Q: What does r2SCAN+rVV10 give for orthorhombic Ca2GeSe4 (space group Pnma)?
A: The distance to the convex hull is 20 meV/atom, the cohesive energy is 4.20 eV per atom and the density ρ is 3.89 g/cc.

Q: What does r2SCAN meta-GGA give for orthorhombic Th2S3 (space group Pnma)?
A: The volume is 23.5 Å³ per atom.
Experiment gives it a volume of 23.61 Å³/atom (diffraction).

Q: What does r2SCAN+rVV10 give for monoclinic KOH·4H2O (space group P2_1/c)?
A: The hole effective mass along the c axis is 7.0 m₀.

Task: estimate the r2SCAN+SOC result for rhombohedral Fe4Ru8Ga3Ge (space group R-3m).
Answer: magnetic anisotropy energy density 2.88 MJ/m³ and E_MAE 0.95 meV per magnetic atom

Q: What does r2SCAN meta-GGA give for hexagonal Zr6PtBi2 (space group P-62m)?
A: The absorptive part of the interband relative permittivity at 0.5 eV is 45, the absorptive part of the interband relative permittivity at 0.75 eV is 34, the absorptive part of the interband relative permittivity at 1 eV is 30, the absorptive part of the interband relative permittivity at 1.25 eV is 31, the absorptive part of the interband relative permittivity at 1.5 eV is 33 and the absorptive part of the interband relative permittivity at 2 eV is 21.

Q: What does r2SCAN meta-GGA give for monoclinic HfTaNiP (space group P2_1/m)?
A: The P 3p orbital occupancy per atom is 3.7 and the phosphorus 3p band centre (filled states only, Fermi level at zero) is -4.98 eV.

Task: estimate the r2SCAN+rVV10 result for C18H14ClNO4 (space group P-1).
Answer: formation enthalpy -0.21 eV per atom

Task: estimate the r2SCAN meta-GGA result for tetragonal HfPdZn (space group P4/mmm).
Answer: g(EF) 0.29 per eV per atom

Task: estimate the r2SCAN meta-GGA result for orthorhombic NbMo (space group Imma).
Answer: N_4d(EF) of Nb in states/(eV·Nb atom) 0.50 and N_4d(EF) of Mo in states/(eV·Mo atom) 0.38

Task: estimate the r2SCAN meta-GGA result for tetragonal Hf2V2Ru (space group I4/mmm).
Answer: absolute value of the spin moment μS at the V site (SOC included) 1.81 μB

Q: What does r2SCAN shifted to the HSE06 gap give for trigonal KLiTcF6 (space group P-31c)?
A: The optical absorption edge at 1 μm⁻¹ (direct transitions only) is 5.94 eV, the calculated energy difference ΔE (absorption onset minus band gap) is 1.46 eV, the optical absorption edge at 10 μm⁻¹ (direct transitions only) is 7.44 eV, the optical absorption coefficient for vertical transitions at a wavelength of 589 nm is 0.00 per μm and the theoretical maximum power conversion efficiency of a 0.5 μm thick solar cell from direct absorption is 0.0 %.

Q: What does r2SCAN meta-GGA give for hexagonal Zr6PdAs2 (space group P-62m)?
A: The mean ε2 over 800–2500 nm (interband only, no Drude term) is 36.

Task: estimate the r2SCAN meta-GGA result for trigonal Ba3CaPt2O9 (space group P-3m1).
Answer: saturation magnetisation μ_0M_s 0.11 T and spin polarization P at the Fermi energy -100 %

Task: estimate the r2SCAN meta-GGA result for monoclinic V2Pd4Pt3 (space group C2/m).
Answer: G 85.7 GPa, Young modulus 226 GPa, Poisson's ratio ν 0.32, density ρ 14 g/cc, bulk modulus (K) 208 GPa and universal elastic anisotropy index 0.76

Task: estimate the r2SCAN meta-GGA result for tetragonal V2CrNi (space group P4/mmm).
Answer: nearest-neighbour bond length d(V–Cr) 2.51 angstrom and nearest-neighbour bond length d(V–Ni) 2.54 angstrom

Task: estimate the r2SCAN meta-GGA result for Sc2IrGa6 (space group Cmmm).
Answer: DOS at EF with SOC 0.31 per eV per atom